Crystal  Symmetry  Case  Theory  Remark  Result  experiment
graphite (carbon)  P6<sub>3</sub>/mmc  -  optB88-vdW  -  volume per atom 8.7 Å^3/atom  volume = 8.82 Å³/atom (diffraction)
monoclinic nickel diphosphide  -  biaxial ε<sub>∥</sub> = +0.8%, (100) plane  GW (G0W0 from PBE)  doubtful: the k-points may have missed a band edge, or a crossing of bands  theoretical electronic band gap 0.58 eV  unstrained NiP2 (monoclinic, C2/c): band gap = 0.5 eV (polycrystal, thermal gap, extrapolated to 0 K, resistivity versus temperature)
lithium indium telluride (LiInTe<sub>2</sub>)  P3m1  biaxial ε<sub>∥</sub> = +1.5%, (0001) plane  DFT (PBE)  -  total energy per atom referenced to zero strain 2.972 meV per atom; mean in-plane normal stress in the tension-positive convention 0.796 GPa  -
phenacite-type germanium nitride  -  -  PET-OMAD-S (machine-learned potential)  -  elastic tensor component C<sub>44</sub> 63.43 GPa; Poisson's ratio ν<sub>H</sub> in the Hill approximation 0.314; empirically estimated Vickers hardness 11.83 GPa; polycrystalline longitudinal sound velocity 7.409 km s⁻¹; transverse acoustic velocity v<sub>T</sub> in polycrystalline form 3.862 km s⁻¹; θ<sub>D</sub> from the mean sound velocity 556.3 K  Ge3N4 (Fd-3m): Vickers hardness = 28 GPa (load 1 N)
ordered Cd<sub>0.25</sub>Mg<sub>0.75</sub>Se  Amm2  -  PET-OMAD-S+D3(BJ) (machine-learned potential)  -  volume per atom 26.8 Å^3/atom  -
Nb<sub>2</sub>TaP<sub>3</sub>  Immm  -  DFT (PBE)  -  density 7.790 g/cc; average nearest-neighbor distance 2.499 angstrom; a-axis length 3.588 angstrom; b-axis lattice constant 5.056 angstrom; c lattice constant 10.80 angstrom; P-site bond length averaged over the 6 nearest neighbours 2.539 angstrom  -
La<sub>2</sub>Ba<sub>3</sub>S<sub>6</sub>  I4/mmm  -  PET-OMAD-S (machine-learned potential)  -  volume per atom 32.3 Å^3/atom  -
cubic potassium niobate  -  -  vdW-DF-C09  -  volume per atom 12.7 Å^3/atom  KNbO3 (P4mm): volume = 12.98 Å³/atom (diffraction)